First-principles data

Q: What does r2SCAN give for the (111) surface of NiNb2 (I4/mcm) (spin polarization neglected)?
A: The work function is 4.0 eV.

Q: What does r2SCAN give for Nb2ScO (P4/nmm)?
A: The average volume per atom is 15 A^3/atom.

Task: estimate the harmonic phonons in HSE06 (as a correction to r2SCAN's) result for germanium dioxide (I41/amd) (element: Ge).
Answer: lowest HSE06 optical phonon frequency at Γ (negative if imaginary) 203 cm^-1, HSE06 hybrid-functional frequency of the top Gamma-point mode excluding the LO shift 837 cm^-1, lowest phonon frequency at cell-doubling wavevectors (HSE06, negative if imaginary) 100 cm^-1, largest imaginary phonon frequency (HSE06, given as negative, 0 if none) 0 cm^-1, maximum phonon frequency (HSE06) 853 cm^-1 and average vibrational frequency calculated with the HSE06 hybrid functional 449 cm^-1
Measurements on GeO2 (rutile-type, P42/mnm) find a highest zone-centre phonon of 873 cm⁻¹ (300 K, micro-Raman spectroscopy).

Q: What does r2SCAN give for BiGeAsO6 (P312)?
A: The ε_∞ (r2SCAN) is 4.67.